{"formula": "NpSO5", "case": "sheet", "xc": "r2SCAN meta-GGA", "heat of formation [eV/atom]": -2.20}
{"formula": "InC4Se2F2", "sg": "P-1", "xc": "r²SCAN+rVV10", "remark": "doubtful: it includes the strain energy of another functional's geometry", "heat of formation [eV/atom]": -0.29}
{"formula": "kyanite (Al2SiO5)", "sg": "P-1", "case": "-1.6% uniaxial strain along [100]", "xc": "r2SCAN meta-GGA", "a-axis length [angstrom]": 5.479, "cell length b [angstrom]": 7.130, "lattice parameter c [angstrom]": 7.884, "calculated density [g/cm³]": 3.708, "average nearest-neighbour interatomic distance [angstrom]": 1.717, "shortest O nearest-neighbour distance [angstrom]": 1.619, "observed": "Al2SiO5 (P-1): a = 7.126, b = 7.852, c = 5.572 Å (single crystal, single-crystal X-ray diffraction, on the paper's own axes); unstrained Al2SiO5 (kyanite, P-1): density = 3.674 g/cm³ (end-member composition)"}
{"formula": "Cu2ZnIn2Se5", "sg": "Cm", "xc": "DFT (PBEsol)", "bulk modulus K [GPa]": 63}
{"formula": "WPd7", "sg": "I4/mmm", "xc": "r2SCAN meta-GGA", "average volume per atom [Å³/atom]": 15.0}
{"formula": "Zr6SnPb", "sg": "Pm-3", "xc": "r2SCAN meta-GGA", "density of electronic states g(E) within roughly 0.2 eV on either side of the Fermi level [states/eV per atom]": 1.350}
{"formula": "Pb2Zn2SeTe3", "sg": "P-4m2", "case": "pressurized to 1.5 GPa", "xc": "r²SCANh", "computed direct band gap [eV]": 1.457, "median optical transition energy E_med [eV]": 4.092}
{"formula": "CuBS2", "sg": "P21", "case": "uniaxially strained by -0.75% along [001]", "xc": "HSE06 hybrid DFT", "computed direct band gap [eV]": 2.195, "harmonic mean of the directional hole effective masses [m_e]": 1.557, "ΔE vs. the undeformed cell [meV atom⁻¹]": 0.463, "σ (uniaxial, tension positive) [GPa]": -0.909, "observed": "unstrained CuBS2 (I-42d): band gap = 3.61 eV (powder, UV-Vis diffuse reflectance)"}
{"formula": "OsO2F4", "sg": "P61", "case": "+1.5% biaxial strain in the (0001) plane", "xc": "r²SCAN+rVV10+SOC", "average volume per atom [Å³/atom]": 13.2}
{"formula": "Rb2NaCrI6", "sg": "P-3m1", "xc": "r2SCAN meta-GGA", "net magnetization [Bohr magnetons per atom]": 0.30}
{"formula": "AgAuZnGeTe4", "sg": "I-4", "xc": "DFT-LDA", "density of electronic states g(E) within roughly 0.2 eV on either side of the Fermi level [states/eV per atom]": 0.164}
{"formula": "Rh4IrPtAl6", "sg": "P4/mmm", "xc": "DFT (PBEsol)", "density of electronic states g(E) within roughly 0.4 eV on either side of the Fermi level [states/eV per atom]": 0.312}
{"formula": "CsKCa2As2", "sg": "P4mm", "xc": "LDA+SOC", "bulk modulus K [GPa]": 26}
{"formula": "Sb2Se2Te", "sg": "R3m", "xc": "M08-HX", "computed E_g [eV]": 2.29}
{"formula": "NbW5Mo", "sg": "Fmm2", "xc": "DFT (PBEsol)", "average volume per atom [Å³/atom]": 15.9}
{"formula": "C14H16Cl2N2O6", "sg": "P-1", "case": "at 1.5 GPa", "xc": "rVV10", "average volume per atom [Å³/atom]": 8.7, "observed": "C14H16Cl2N2O6 (P-1) at ambient pressure: volume = 9.91 Å³/atom (180 K, diffraction)"}
{"formula": "Al2SnS", "sg": "I-42d", "xc": "r2SCAN meta-GGA", "conduction-band effective mass [m_e]": 0.33}
{"formula": "Ca2Ir4InGe3", "sg": "P-4m2", "case": "-3.6% strain along the [001] axis, no transverse cell relaxation", "xc": "HSE06 hybrid DFT", "computed E_g [eV]": 0.00}
{"formula": "Pb3Cu2SSe4", "sg": "R3m", "xc": "PET-OMat-S (machine-learned potential)", "average volume per atom [Å³/atom]": 23.2}
{"formula": "Fe2Mn", "sg": "C2/m", "case": "-1.5% uniaxial strain along [010]", "xc": "DFT (PBEsol)", "net magnetization [Bohr magnetons per atom]": 0.00}
{"formula": "CdGaPSe", "sg": "R3m", "xc": "DFT (PBEsol)", "lowest optical-branch frequency at the BZ center (negative for an imaginary mode) [cm⁻¹]": 48.50}
{"formula": "RhCuF6", "sg": "C2/m", "case": "C2/m configuration, 33% heteroatomic pairs", "xc": "HSE06 hybrid DFT", "remark": "doubtful: it includes the strain energy of another functional's geometry", "heat of formation [eV/atom]": -1.60}
{"formula": "Cu5Ge", "sg": "R32", "xc": "DFT (PBEsol)", "average volume per atom [Å³/atom]": 11.9}
{"formula": "2H-SrNiO3", "case": "+2.4% (11-20) biaxial strain", "xc": "HSE06 hybrid DFT", "computed E_g [eV]": 3.07}
{"formula": "MoWTe4", "sg": "P-6m2", "xc": "rev-vdW-DF2", "computed E_g [eV]": 0.74}
{"formula": "MgCd5Se6", "sg": "C222", "xc": "HSE06 hybrid DFT", "calculated density [g/cm³]": 5.140, "average nearest-neighbour interatomic distance [angstrom]": 2.626, "a-axis length [angstrom]": 6.110, "cell length b [angstrom]": 18.35, "lattice parameter c [angstrom]": 6.110, "average Se-site bond length (4 nearest neighbors) [angstrom]": 2.647}
{"formula": "B8 AlAs", "xc": "LDA (VWN)", "density of electronic states g(E) within roughly 0.2 eV on either side of the Fermi level [states/eV per atom]": 0.207, "average Fermi velocity [10⁵ m/s]": 6.683}
{"formula": "MgHg3S4", "sg": "R3m", "case": "+3% (11-20) biaxial strain", "xc": "r2SCAN meta-GGA", "a-axis length [angstrom]": 4.217, "lattice parameter c [angstrom]": 41.75, "calculated density [g/cm³]": 6.028, "average nearest-neighbour interatomic distance [angstrom]": 2.546, "shortest S nearest-neighbour distance [angstrom]": 2.485, "longest S bond length in the first coordination shell [angstrom]": 2.603}
{"formula": "Ta3Mo5", "sg": "Imm2", "xc": "OFR2", "density of electronic states g(E) within roughly 0.2 eV on either side of the Fermi level [states/eV per atom]": 0.500}
{"formula": "Cd5Se4Te", "sg": "R3m", "case": "+1% (11-20) biaxial strain", "xc": "HSE06 hybrid DFT", "a-axis length [angstrom]": 4.426, "lattice parameter c [angstrom]": 54.52, "calculated density [g/cm³]": 5.470, "average nearest-neighbour interatomic distance [angstrom]": 2.687, "shortest Se nearest-neighbour distance [angstrom]": 2.666, "longest Se bond length in the first coordination shell [angstrom]": 2.695}
{"formula": "AgIn", "sg": "Pm-3m", "xc": "SCAN", "density of electronic states g(E) within roughly 0.2 eV on either side of the Fermi level [states/eV per atom]": 0.378, "average Fermi velocity [10⁵ m/s]": 12.45}
{"formula": "AlIn3Ga4N6Sb2", "sg": "Pm", "xc": "HSE06 hybrid DFT", "computed E_g [eV]": 0.00}